## potassium hexachloropalladate (K2PdCl6) (P4/mnc)
DFT-PBE results
density: 2.64 g/cm³
energy above competing phases: -93 meV/atom
cohesive energy: 2.76 eV/atom

## cesium sodium europium bromide Cs2NaEuBr6 (Fm-3m)
r2SCAN+rVV10 results
remark: the magnetic order is undecided
net magnetic moment: 0.0 μB per atom

## Ni3TlSnS2 (R-3m)
DFT-r2SCAN results
volume: 17 Å³ per atom

## YAlO3 (Pnma)
DFT-r2SCAN results
electronic permittivity by r2SCAN: 3.84
experiment: electronic permittivity = 3.625 (orthorhombic distorted perovskite (Pbnm), single crystal, along b, 300 K, spectroscopic ellipsometry)

## gadolinium ditelluride (GdTe2) (Pbcm)
DFT-r2SCAN results
lead of parallel spins over the best other order: -1.1 meV per magnetic atom

## magnesium ruthenium antimonide MgRu2Sb (I4/mmm)
DFT-r2SCAN results
density: 9.42 g/cm³
energy above competing phases: 72 meV/atom
cohesive energy: 4.41 eV/atom
states at Fermi level: 0.42 per eV per atom

## Heusler Ru2SnTi (Fm-3m)
LAK results
computed band gap in LAK: 0.27 eV

## AgMg2InTe4 (P-42m)
HSEsol results
net magnetic moment: 0.0 μB per atom

## barium niobium vanadium oxide Ba3NbVO8 (R3m)
DFT-HSE06 results
computed band gap: 5.5 eV

## Br4Eu2H (R-3m)
DFT-r2SCAN results
density: 5.17 g/cm³
energy above competing phases: 29 meV/atom
cohesive energy: 3.68 eV/atom

## calcium nickel silicide CaNiSi2 (Cmcm)
DFT-PBE results
density: 3.76 g/cm³
cohesive energy: 4.50 eV/atom
states at Fermi level: 0.32 per eV per atom

## calcium nickel manganese oxide CaNi2MnO6 (C2)
DFT-r2SCAN results
largest atomic moment: 2.50 μB
magnetisation: 0.00 T
lead of parallel spins over the best other order: -23 meV per magnetic atom